Simulation summary

- tungsten molybdenum oxide WMoO₆, two-dimensional (2D) nanosheet, both in-plane lattice constants changed by -0.75%: DFT (PBE) computed direct band gap 2.256 eV
- cadmium(II) sulfide [P6₃/mmc]: GW (G0W0 from PBE) computed direct band gap 1.156 eV; vs measured: CdS (P63mc): band gap = 2.5 eV
- dimolybdenum nitride [I4₁/amd], (001) biaxial strain, ε = +1%: DFT (r2SCAN) length of lattice vector a 4.305 Å, cell length c 7.843 Å, density ρ 9.408 g cm⁻³, average distance from each atom to its closest neighbor 2.083 Å, smallest first-neighbour distance of nitrogen 2.083 Å, d_max from N to its first coordination shell 2.156 Å; vs measured: unstrained Mo2N (I41/amd): a = 4.2, c = 8 Å (diffraction); unstrained Mo2N (β, tetragonal, I41/amd): density = 9.3 g/cm³
- cerium cadmium tin oxide Ce₂CdSnO₆ [R3]: DFT (r2SCAN) atomic volume 15.0 Å3/atom
- HfSiCSn [Cm], at a pressure of 0.5 GPa: revPBE density of states N(E) averaged over approximately EF ± 0.4 eV 0.502 states/eV per atom
- C40 VSi2 [P6422], -1.6% uniaxial strain along [11-20]: SevenNet-0 (machine-learned potential) atomic volume 12.7 Å3/atom; vs measured: unstrained VSi2 (P6422): volume = 12.82 Å³/atom (diffraction)
- elemental tantalum [Im3̄m]: revPBE density of states N(E) averaged over approximately EF ± 0.2 eV 1.336 states/eV per atom, Fermi velocity averaged over the Fermi surface 5.899 10⁵ m/s
- WHfSSe₃ [P3m1]: MACE-MPA-0 (machine-learned potential) (remark: doubtful: it includes the strain energy of another functional's geometry) E_form -0.82 eV per atom
- NiMn [Amm2], at 5 GPa: DFT (PBEsol) length of lattice vector a 3.982 Å, b 2.480 Å, cell length c 4.235 Å, density ρ 9.024 g cm⁻³, average distance from each atom to its closest neighbor 2.445 Å, smallest first-neighbour distance of manganese 2.445 Å
- La2Mn2SiO7 [P21212]: PBE+U net magnetic moment μ 0.00 μ_B/atom
- ruthenium zirconium nitride RuZrN₂ [P6̄m2]: DFT (PBEsol) atomic volume 10.7 Å3/atom
- BST 50/50 [P4mm]: MACE-MPA-0+D3(BJ) (machine-learned potential) E_form -3.35 eV per atom